formula  symmetry  system  theory  remark  volume per atom [Å³/atom]  measured
alpha-tin monoxide  P4/nmm  -  r²SCAN+D3(BJ)  -  17.2  volume = 17.46 Å³/atom (diffraction)
Zn2Ti Laves phase  -  -  PET-OMAD-S (machine-learned potential)  -  14.3  volume = 15.19 Å³/atom (diffraction)
Pt-Tl compound PtTl2  I4/mcm  -  PET-OMat-S (machine-learned potential)  -  23.5  volume = 21.58 Å³/atom (diffraction)
Co3Ir2Si10 (cobalt iridium silicide)  C2/m  -  DFT-PBEsol  -  13.5  -
ordered Ga0.5Al0.5P0.5As0.5  P3m1  (0001)-plane biaxial strain: +1%  DFT-PBEsol  -  21.9  -
TaWO4  Cmmm  at 5 GPa  DFT-PBEsol  -  11.1  -
Ca2TiMnO6 (calcium titanium manganese oxide)  Fm-3m  -  SevenNet-l3i5 (machine-learned potential)  not the ground state  11.3  -
In3O4Br  P4/mmm  -  MACE-MPA-0 (machine-learned potential)  -  15.9  -
LiC (lithium carbide)  Fm-3m  -  DFT-PBE  -  9.9  LiC (Immm): volume = 11.99 Å³/atom (diffraction)
CaCs2H2Cl2  P4/mmm  -  PBE+D3(BJ)  -  30.5  -
AlB3N4  Pmm2  -  PET-MAD-S 1.6+D3(BJ) (machine-learned potential)  -  10.9  -
Ru6PdNiSi4 (ruthenium palladium nickel silicide)  Pm  (001)-plane biaxial strain: -0.75%  MACE-MPA-0 (machine-learned potential)  -  12.9  -
ZnCd5S3Se3  P3m1  (0001)-plane biaxial strain: -0.5%  PET-OMat-S (machine-learned potential)  -  26.8  -
chromium(III) selenide (Cr2Se3)  R-3  under uniaxial strain of +2.25% in the [0001] direction  SevenNet-0 (machine-learned potential)  -  20.7  unstrained Cr2Se3 (R-3): volume = 19.49 Å³/atom (diffraction)
InBP2  P3m1  -  WC  -  17.7  -
HfZrTiN3 (hafnium zirconium titanium nitride)  Imm2  (001)-plane biaxial strain: +0.75%  PET-MAD-S 1.6 (machine-learned potential)  -  11.3  -